{"formula": "lead calcium tin oxide PbCaSn2O6", "sg": "No. 123", "xc": "LDA", "remark": "without LO-TO splitting", "maximum zone-center phonon frequency (no LO-TO splitting) [cm⁻¹]": 810}
{"formula": "GaAlNAs", "sg": "Pmc21", "xc": "MACE-MPA-0 (machine-learned potential)", "remark": "doubtful: it relaxed to a cell whose proportions differ from the given one's by over 8%; without LO-TO splitting", "maximum zone-center phonon frequency (no LO-TO splitting) [cm⁻¹]": 576}
{"formula": "intermetallic YAg2", "sg": "No. 139", "case": "shear strain of +1.5% between the [110] and [001] directions", "xc": "GGA-PBE", "remark": "without LO-TO splitting", "maximum zone-center phonon frequency (no LO-TO splitting) [cm⁻¹]": 164}
{"formula": "delta-tungsten mononitride", "sg": "No. 187", "xc": "r²SCAN", "remark": "without LO-TO splitting", "maximum zone-center phonon frequency (no LO-TO splitting) [cm⁻¹]": 481}
{"formula": "4H-germanium", "sg": "No. 194", "case": "(10-10) in-plane biaxial strain of +1.5%", "xc": "Tersoff (force field)", "remark": "without LO-TO splitting", "maximum zone-center phonon frequency (no LO-TO splitting) [cm⁻¹]": 326, "experimental value": "unstrained Ge (Fd-3m): highest zone-centre phonon = 301 cm⁻¹ (Raman spectroscopy)"}
{"formula": "intermetallic Th2Ag", "sg": "No. 140", "xc": "SevenNet-l3i5 (machine-learned potential)", "remark": "without LO-TO splitting", "maximum zone-center phonon frequency (no LO-TO splitting) [cm⁻¹]": 158}
{"formula": "indium aluminum telluride InAlTe3", "sg": "No. 148", "xc": "PET-OMAD-S (machine-learned potential)", "remark": "without LO-TO splitting", "maximum zone-center phonon frequency (no LO-TO splitting) [cm⁻¹]": 260}
{"formula": "MgPbO2", "sg": "P4mm", "xc": "vdW-DF-cx", "remark": "doubtful: it relaxed to a cell whose proportions differ from the given one's by over 8%; without LO-TO splitting", "maximum zone-center phonon frequency (no LO-TO splitting) [cm⁻¹]": 536}
{"formula": "LiAsWO6", "sg": "No. 74", "xc": "PET-MAD-S 1.6+D3(BJ) (machine-learned potential)", "remark": "without LO-TO splitting", "maximum zone-center phonon frequency (no LO-TO splitting) [cm⁻¹]": 959}
{"formula": "CdHgS2", "sg": "P-4m2", "case": "-2.25% biaxial strain in the (001) plane", "xc": "Stillinger-Weber (force field)", "remark": "without LO-TO splitting", "maximum zone-center phonon frequency (no LO-TO splitting) [cm⁻¹]": 375}
{"formula": "delta′-LiAl3", "case": "uniaxial [111] strain of +1.5%", "xc": "LDA", "remark": "without LO-TO splitting", "maximum zone-center phonon frequency (no LO-TO splitting) [cm⁻¹]": 383}
{"formula": "lithium beryllium arsenide LiBeAs", "sg": "No. 129", "case": "uniaxial [100] strain of +1%", "xc": "LDA", "remark": "without LO-TO splitting", "maximum zone-center phonon frequency (no LO-TO splitting) [cm⁻¹]": 568}